Computed values

compound & space group & case & functional & remark & result & observed \\
\hline
TaNbAl6 & C2/m & +2.4% biaxial strain in the (001) plane & PBEsol & - & mean atomic volume 16.2 Å3/atom & - \\
CeOTe & P3m1 & +1.6% biaxial strain in the (11-20) plane, other dimensions held & PBE & - & mean distance to the closest neighbouring atom 2.661 angstrom; shortest O–X distance (X in the first shell) 2.288 angstrom; maximum first-shell O–neighbour separation r$_{max}$ 2.422 angstrom & - \\
SiO$_{2}$ (silicon dioxide) & P6$_{2}$22 & - & HSE06@PBE & - & calculated band-gap energy 7.38 eV & SiO2 (phase not stated): band gap 9.0 eV (300 K) \\
Ga$_{2}$Al$_{2}$PSb$_{3}$ & P$\bar{4}$m2 & - & MACE-MPA-0 (machine-learned potential) & - & bulk modulus B$_{0}$ 58 GPa & - \\
IrPt$_{3}$Ge$_{2}$Si$_{2}$ & Pm & +2% isotropic strain within the (001) plane & rev-vdW-DF2 & - & calculated band-gap energy 0.00 eV & - \\
HfTi$_{3}$CN & Amm2 & uniaxial strain ε = -2% along [100] & PBE & - & N(E) within ~0.2 eV of E$_{F}$ 0.565 states/eV per atom & - \\
Ba$_{2}$TiSnO$_{6}$ & Fm$\bar{3}$m & - & PBE0 & - & calculated band-gap energy 5.35 eV & - \\
alpha-magnesium hydride & - & at p = 16 GPa & PW91 & - & harmonic mean of the directional hole effective masses 0.916 mₑ & - \\
Co4TiAl3 & Im-3m & - & r2SCAN & - & heat of formation -0.54 eV atom⁻¹ & - \\
In$_{2}$GaYN$_{4}$ & Pm & at p = 6 GPa & r2SCAN & - & maximum first-shell Y–neighbour separation r$_{max}$ 2.280 angstrom; volumetric strain -3.919 % & - \\
AgZn3 & P-6m2 & - & LDA (VWN) & doubtful & N(E) within ~0.2 eV of E$_{F}$ 0.209 states/eV per atom; avg. Fermi velocity v$_{F}$ 12.34 10⁵ m/s & - \\
BiNiTiO$_{5}$ & P$\bar{1}$ & - & PBE+U & - & max. atomic spin moment m$_{s}$ 1.370 μ_B & - \\
Hf2ZrTi2N5 & R-3m & - & MACE-MPA-0 (machine-learned potential) & - & C$_{44}$ 146.4 GPa; VRH Poisson's ratio 0.280; speed of sound (longitudinal, polycrystalline) 6.867 km/s; transverse acoustic velocity v$_{T}$ in polycrystalline form 3.795 km/s; θ$_{D}$ from the mean sound velocity 566.5 K & - \\
AgCrO$_{2}$ (silver chromite) & C2/m & -1% isotropic strain within the (100) plane & PBEsol & - & mean atomic volume 11.4 Å3/atom & unstrained AgCrO2 (R-3m): volume 11.90 Å³/atom (diffraction) \\
CuBiCl$_{4}$ & C2/m & - & PBE+D3(BJ) & - & calculated band-gap energy 0.67 eV & - \\
Nb$_{2}$MoO$_{6}$ & P4$_{2}$/mnm & - & PET-OMat-S (machine-learned potential) & doubtful: it relaxed to a cell whose proportions differ from the given one's by over 8% & mean atomic volume 12.5 Å3/atom & - \\
ordered Mg$_{0.5}$Zn$_{0.5}$Se & P3m1 & +1.6% isotropic strain within the (0001) plane & PBE & - & strain energy E$_{s}$ 3.467 meV/atom; avg. in-plane stress (+ = tension) 1.419 GPa & - \\
ScAlN2 & P4/mmm & - & GW (G₀W₀@PBE) & - & calculated band-gap energy 1.62 eV & - \\
ordered Sn$_{0.5}$Si$_{0.5}$O$_{2}$ & R$\bar{3}$m & - & LDA & - & calculated minimum direct band gap 2.723 eV & - \\
BaSrF$_{2}$Cl$_{2}$ & Imma & uniaxial strain ε = +0.5% along [010] & HSE06@PBE & - & calculated band-gap energy 7.09 eV & - \\
HfNb$_{2}$CN$_{2}$ & P3m1 & - & PET-OMat-S (machine-learned potential) & - & C$_{44}$ 171.8 GPa; VRH Poisson's ratio 0.288; speed of sound (longitudinal, polycrystalline) 6.719 km/s; transverse acoustic velocity v$_{T}$ in polycrystalline form 3.666 km/s; θ$_{D}$ from the mean sound velocity 539.9 K & - \\
InGaPSb & R3m & - & PBE & - & unit cell dimension a 4.287 angstrom; lattice constant c 21.43 angstrom; density 4.927 g/cm³; mean distance to the closest neighbouring atom 2.594 angstrom & - \\
SnPtSe$_{4}$ & P2/m & -0.5% isotropic strain within the (100) plane & r²SCAN+D3(BJ) & - & strain energy E$_{s}$ 0.567 meV/atom; avg. in-plane stress (+ = tension) -0.757 GPa & - \\
Ag$_{7}$AuIn$_{4}$ & P$\bar{6}$m2 & at p = 8 GPa & PBEsol & - & unit cell dimension a 4.624 angstrom; lattice constant c 11.19 angstrom; density 11.31 g/cm³; mean distance to the closest neighbouring atom 2.708 angstrom; d$_{avg}$ (Ag site to first-shell neighbours) 2.945 angstrom & - \\
MoSSe & P3m1 & +1% biaxial strain in the (0001) plane, other dimensions held & HSE06@PBE & - & calculated band-gap energy 0.71 eV & MoSSe (P3m1): band gap 1.96 eV (film, 1 layer, 13 K, scanning tunnelling spectroscopy) \\
HfNiSi2 & Pmn21 & +2.25% biaxial strain in the (001) plane, other dimensions held & PBEsol & - & N(E) within ~0.2 eV of E$_{F}$ 0.305 states/eV per atom; strain energy E$_{s}$ 16.69 meV/atom; avg. in-plane stress (+ = tension) 8.110 GPa & - \\
AlTaO4 & Cmc21 & +2.25% shear strain between [001] and [010] & r2SCAN & doubtful & electron effective mass m* 2.30 mₑ & - \\
MnCoGe & P63/mmc & +1% biaxial strain in the (0001) plane & PET-OMat-S (machine-learned potential) & - & mean atomic volume 12.5 Å3/atom & - \\
Tl2Ga2S3Se & P3m1 & - & revTPSS & doubtful: the gap is so narrow that the bands may be crossed or inverted & calculated minimum direct band gap 0.091 eV & - \\
YBi (yttrium bismuthide) & Fm$\bar{3}$m & with the lattice vectors of YSb & CHGNet 0.3.0 (machine-learned potential) & - & bulk modulus B$_{0}$ 77 GPa & - \\
WMo & Cmme & at 12 GPa & PBEsol & - & mean atomic volume 15.0 Å3/atom & - \\
SrZrSe$_{3}$ (strontium zirconium selenide) & P6$_{3}$/mmc & at p = 1.5 GPa & r2SCAN & doubtful & N(E) within ~0.2 eV of E$_{F}$ 0.127 states/eV per atom & - \\